Simulation summary

- α-alane (AlH3), (10-10) in-plane biaxial strain of -2.25%: DFT-PBEsol static dielectric constant κ 12.7
- O6OsTc (space group #123), ε_[001] = +1%, uniaxial: DFT-PBEsol unit-cell parameter a 5.273 Å, cell length c 3.763 Å, density 6.097 g/cm^3, mean NN distance 1.868 Å, minimum first-shell coordination distance d_min of Tc 1.866 Å, longest Tc–neighbour distance in the first coordination sphere 1.882 Å
- LuO3Y (space group #156): SevenNet-l3i5+D3(BJ) (machine-learned potential) formation energy -3.65 eV atom⁻¹
- wurtzite GaP, sheared by +5.4% between the [0001] and [11-20] axes: DFT (r2SCAN) static dielectric constant κ 11.2 [experiment: unstrained GaP (zincblende, F-43m): static permittivity = 11.1 (298 K)]
- Ge2InTe5Y (space group #156), (0001) in-plane biaxial strain of -2%: rev-vdW-DF2 mean atomic volume 29.4 Å³/atom
- GeSi2 (space group #164), (0001) in-plane biaxial strain of -1.2%: DFT-PBEsol strain perpendicular to the (0001) plane 0.537 %
- InMn3N (space group #221): AM05 (remark: doubtful) density of states at the Fermi energy 0.907 states/eV per atom
- CuO2Zn (space group #46): SevenNet-0 (machine-learned potential) mean atomic volume 12.1 Å³/atom
- AlBaGa (space group #187): vdW-DF2 bulk modulus K 31 GPa
- hcp Ru: DFT-PBE N(E) within ~0.2 eV of E_F 0.840 states/eV per atom, ⟨v_F⟩ 6.330 10⁵ m/s, isotropic shear modulus μ (Hill approximation) 199.6 GPa, VRH Young's modulus 495.0 GPa, elastic constant C11 574.5 GPa, elastic constant C12 181.2 GPa [experiment: shear modulus = 170 GPa (296 K), Young's modulus = 414 GPa (hcp, 293 K, static), C11 = 576.3 GPa, C12 = 187.4 GPa (hexagonal, single crystal, 293 K, ultrasonic)]
- Ba2HfZrO6 (space group P4/mmm), -0.8% biaxial strain in the (110) plane: DFT-PBEsol strain perpendicular to the (110) plane 0.549 %
- LaScB2Te6 (space group R-3): MACE-MPA-0 (machine-learned potential) (remark: doubtful: it relaxed to a cell whose proportions differ from the given one's by over 8%) formation energy -0.42 eV atom⁻¹
- TiPTe3, sheet: DFT (LDA) (remark: doubtful: it includes the strain energy of another functional's geometry) formation energy -0.22 eV atom⁻¹
- AlAs2In2P (space group #119), in the In2GaPAs2 lattice: DFT-PBE mean NN distance 2.549 Å, mean bond length between the Al site and its 4 nearest neighbours 2.510 Å
- F4MgZn (space group #65), ε_[010] = +1.6%, uniaxial: DFT (LDA) (remark: without LO-TO splitting) highest-frequency Γ mode without LO–TO splitting 527 cm-1
- AuCs2F6Ni (space group #225): CHGNet 0.3.0 (machine-learned potential) lowest ω_opt(Γ) (< 0 if imaginary) -51.91 cm-1
- Al4CoEu (space group #51): PBE+U unit-cell parameter a 7.749 Å, unit-cell parameter b 4.004 Å, cell length c 7.084 Å
- BiSbSeTe2 (space group #6), sheared by +1.5% between the [010] and [100] axes: PBEsol+D3 (remark: doubtful: the gap is so narrow that the bands may be crossed or inverted) calculated VBM–CBM gap 0.09 eV
- BiSbTe3 (space group #8): PBE+D3(BJ) unit-cell parameter a 15.41 Å, unit-cell parameter b 4.279 Å, cell length c 9.654 Å, density 7.468 g/cm^3, mean NN distance 2.943 Å, lattice parameter β (conventional cell) 94.11 °
- AsPSnZn (space group #24): DFT (r2SCAN) hole effective mass (harmonic mean over directions) 0.124 m_e
- MgO6Sn5 (space group #99), (001) in-plane biaxial strain of +1.5%: HSE06@PBE calculated VBM–CBM gap 1.17 eV
- AsLi2O12SbSr6 (space group #148), (11-20) in-plane biaxial strain of +1.6%, no out-of-plane cell relaxation: DFT-PBEsol calculated VBM–CBM gap 2.97 eV
- As3In4P (space group #25): DFT (r2SCAN) formation energy -0.39 eV atom⁻¹
- Ru3TaTi2 (space group #65): DFT-PBEsol longest Ru–neighbour distance in the first coordination sphere 2.682 Å
- tetragonal O3PbTi (space group #99), (110) in-plane biaxial strain of +1%: DFT-PBEsol unit-cell parameter a 3.871 Å, density 7.809 g/cm^3, mean NN distance 1.991 Å, minimum first-shell coordination distance d_min of Ti 1.757 Å, longest Ti–neighbour distance in the first coordination sphere 1.975 Å, strain perpendicular to the (110) plane -0.515 % [experiment: unstrained O3PbTi (P4mm): density = 7.9 g/cm³ (single crystal); unstrained O3PbTi (tetragonal perovskite (E2_1), P4mm): a = 3.9, c = 4.14 Å]
- Al7Te10 (space group #155): PBE+D3(BJ) electron effective mass 0.81 m_e
- GeIn2O7Si (space group #8), (010) in-plane biaxial strain of -1.2%: SevenNet-l3i5 (machine-learned potential) strain energy 2.063 meV per atom, ⟨σ_∥⟩ (tension positive) -2.101 GPa
- AgHF2 (space group R-3m): DFT (r2SCAN) mean atomic volume 14.0 Å³/atom
- Ga8Gd2Mn (space group #123): PBE+U mean atomic volume 19.1 Å³/atom
- GeSi7 (space group #38): DFT-PBEsol bulk modulus K 91 GPa
- NbO4Ti (space group #119), ε_[110] = -0.8%, uniaxial: DFT-PBEsol N(E) within ~0.2 eV of E_F 0.631 states/eV per atom, electron spin polarization in an energy window around E_F 53.61 %, largest local spin magnetic moment μ_spin 0.354 μB, strain energy 0.319 meV per atom, σ (uniaxial, tension positive) -0.990 GPa
- HfNi2PtSi4 (space group #6): SevenNet-l3i5 (machine-learned potential) (remark: doubtful: it relaxed to a cell whose proportions differ from the given one's by over 8%) bulk modulus K 155 GPa